{"formula": "TaGaP", "sg": "P6̄2m", "case": "+0.5% uniaxial strain along [0001]", "xc": "MACE-MPA-0 (machine-learned potential)", "volume [Å³/atom]": 16}
{"formula": "GaAlP2", "sg": "Cm", "xc": "DFT (PBEsol)", "static dielectric constant": 12}
{"formula": "ZrTi₃N₄", "sg": "Cmmm", "xc": "r2SCAN meta-GGA", "density of states within about 0.4 eV of the Fermi level [states/eV per atom]": 0.401}
{"formula": "LuGdIn₂", "sg": "Fm3̄m", "xc": "DFT (PBE)", "remark": "without LO-TO splitting", "highest zone-center phonon frequency [cm-1]": 114}
{"formula": "BaZnOS", "sg": "Cmcm", "xc": "DFT (PBEsol)", "volume [Å³/atom]": 19, "experiment": "volume 19.47 Å³/atom (240 K, diffraction)"}
{"formula": "W₃MoSe₈", "sg": "Pmm2", "case": "+4.5% biaxial strain in the (010) plane, other dimensions held", "xc": "HSE06@PBE", "calculated smallest direct gap [eV]": 1.507}
{"formula": "BN", "case": "free-standing 2D crystal", "xc": "DFT-LDA", "ionization energy [eV]": 6.1}
{"formula": "Li₂ScTa", "sg": "Pmm2", "case": "+1.5% uniaxial strain along [100], other dimensions held", "xc": "DFT-LDA", "mean distance to the nearest neighbour [Å]": 2.728, "shortest distance from Ta to its first shell of neighbours [Å]": 2.758, "longest distance from Ta to its first shell of neighbours [Å]": 3.088}
{"formula": "Yb₂SnTiO₆", "sg": "P4/mmm", "xc": "DFT (PBEsol)", "formation energy [eV/atom]": -2.9}
{"formula": "YAgTe₂", "sg": "P4̄2₁m", "case": "+2% uniaxial strain along [110]", "xc": "MACE-MPA-0 (machine-learned potential)", "volume [Å³/atom]": 30}
{"formula": "Ni₂CuInBi", "sg": "P3m1", "xc": "SevenNet-0 (machine-learned potential)", "elastic constant C44 [GPa]": 18.66, "Poisson's ratio (Hill average)": 0.401, "longitudinal speed of sound in a polycrystal [km/s]": 3.130, "transverse speed of sound in a polycrystal [km/s]": 1.275, "elastic Debye temperature [K]": 165.9}
{"formula": "Fe₂Ir₃B", "sg": "P4₃32", "xc": "DFT (PBE)", "largest spin moment on one atom [μB]": 2.910}